r2SCAN predicts that Pb$_3$Pd$_5$ in C2/c has an average volume per atom of 19.0 Å³/atom.
r2SCAN+D4 predicts that CdP2O6N2H6 in P21 has an average volume per atom of 9.6 Å³/atom.
r2SCAN predicts that BaO$_8$Rb$_2$W$_2$ in R-3m has an average volume per atom of 18.4 Å³/atom.
r2SCAN+rVV10 predicts that BaCu$_2$Se$_2$SiTe$_2$ in P3$_1$21 has an average volume per atom of 26.7 Å³/atom.
r2SCAN predicts that PdO2 in Pa-3 has an average volume per atom of 9.8 Å³/atom.
r2SCAN gives LiNa$_{14}$ in I4/m an average volume per atom of 36.5 Å³/atom.
r2SCAN+U predicts that Ba2CaCrO6 in Cmc21 has an average volume per atom of 19.5 Å³/atom.
HSEsol gives AlCd$_{15}$PTe$_{31}$Zn$_{16}$ in P1 an average volume per atom of 30.4 Å³/atom.
r2SCAN+rVV10 predicts that B$_2$O$_4$Ra in C2/m has an average volume per atom of 12.4 Å³/atom.
PBEsol gives HfTiFe2 in P4/mmm an average volume per atom of 13.7 Å³/atom.
HSE06+D3 predicts that GeLuSe$_3$ in R-3 has an average volume per atom of 25.1 Å³/atom.
PBEsol gives CaTbFe2Si4 in Pm an average volume per atom of 16.1 Å³/atom.
r2SCAN predicts that BeCo$_2$NiSi$_4$ in R-3m has an average volume per atom of 11.6 Å³/atom.
r2SCAN predicts that Cs$_4$Se$_{14}$Ta$_7$ in Pm has an average volume per atom of 27.3 Å³/atom.
r2SCAN predicts that 2H-CoCuO$_2$ has an average volume per atom of 9.8 Å³/atom. When CoCuO2 (R-3m) is measured, the volume is 10.05 Å³/atom (diffraction).
r2SCAN+rVV10 predicts that K$_2$SnCl$_4$·H$_2$O in Pnma has an average volume per atom of 21.5 Å³/atom. Experiment gives it a volume of 22.12 Å³/atom (100 K, diffraction).
HSE06 predicts that BaN$_8$Si$_5$Sn in Pmn2$_1$ has an average volume per atom of 12.4 Å³/atom.
r2SCAN+rVV10 gives Be$_2$GeTe$_4$ in I-4 an average volume per atom of 26.5 Å³/atom.
r2SCAN predicts that Br$_4$RuSc$_3$ in Pnma has an average volume per atom of 26.8 Å³/atom.
r2SCAN+U gives GeNi$_3$O$_{16}$V$_4$ in P-1 an average volume per atom of 11.3 Å³/atom.
r2SCAN predicts that C$_3$In$_2$N$_6$ in P6$_3$/mcm has an average volume per atom of 13.9 Å³/atom.
r2SCAN predicts that OSi$_2$ in R-3m has an average volume per atom of 17.7 Å³/atom.
HSE06 predicts that Y2SiO4Se in Pbcm has an average volume per atom of 14.0 Å³/atom.
r2SCAN gives C$_2$KO$_6$Sc in R-3 an average volume per atom of 12.8 Å³/atom.
r2SCAN+rVV10 predicts that Hg$_2$I$_{63}$K$_{47}$Mg$_8$ in C2 has an average volume per atom of 44.5 Å³/atom.
r2SCAN predicts that Al$_6$Be$_2$Ru$_3$Sc in P6/mmm has an average volume per atom of 13.9 Å³/atom.
PBEsol predicts that AlCSc$_2$ MAX phase has an average volume per atom of 17.2 Å³/atom.
r2SCAN+rVV10 gives Cd$_2$O$_4$Si in R-3 an average volume per atom of 13.7 Å³/atom.
r2SCAN predicts that Gd$_8$O$_{19}$Si$_4$ in P1 has an average volume per atom of 13.3 Å³/atom.
r2SCAN+rVV10 gives NbMoInB2 in Cmcm an average volume per atom of 13.8 Å³/atom.
r2SCAN gives AgAl$_6$B$_{60}$La$_{11}$ in Pmm2 an average volume per atom of 11.2 Å³/atom.
HSEsol predicts that chalcopyrite MgP$_2$Si has an average volume per atom of 20.5 Å³/atom. When it is measured, the volume is 20.65 Å³/atom (diffraction).